Calculated properties

tetragonal Sr₂MnS₄ in I4/mmm by PET-OMat-S (machine-learned potential) => compression modulus 54 GPa
hexagonal Co₃Ag in P6̄m2 by PET-OMat-S (machine-learned potential) => compression modulus 151 GPa
tetragonal ScInN₂ in P4/mmm by LDA => compression modulus 208 GPa
orthorhombic LiScO₂ in Pnma by SevenNet-0 (machine-learned potential) => compression modulus 88 GPa
tetragonal SrCaSn₂O₆ in P4/mmm by SevenNet-0 (machine-learned potential) => compression modulus 143 GPa
β-Co by CHGNet 0.3.0 (machine-learned potential) => compression modulus 121 GPa; vs observed: bulk modulus 182 GPa (300 K)
hexagonal NbP in P6̄m2 by PET-MAD-S 1.6 (machine-learned potential) => compression modulus 169 GPa; vs observed: NbP (I41md): bulk modulus 207 GPa (synchrotron XRD in a diamond anvil cell)
Au2Bi in Fd-3m by r²SCAN => compression modulus 111 GPa
trigonal Be₂Cd₂HgSe₅ in P3m1 by PET-MAD-S 1.6 (machine-learned potential) => compression modulus 53 GPa
monoclinic Mg₄CdPdAs₄ in Pm by MACE-MPA-0 (machine-learned potential) => compression modulus 56 GPa
monoclinic B₄N₃P in Cm by GFN1-xTB (tight binding) => compression modulus 287 GPa
rhombohedral WTe₂ in R3m by optB88-vdW => compression modulus 37 GPa
orthorhombic TiMo₃Ru₄ in Cmmm by PET-OMat-S (machine-learned potential) => compression modulus 252 GPa
rhombohedral CsKH₆HfO₆ in R3 by SevenNet-0 (machine-learned potential) => compression modulus 29 GPa
ZnCNi3 in Pm-3m by LDA => compression modulus 245 GPa
orthorhombic TiAl₃ in Pmm2 by r²SCAN => compression modulus 109 GPa; vs observed: TiAl3 (tI8, I4/mmm): bulk modulus 105.6 GPa (polycrystal, average of single-crystal constants)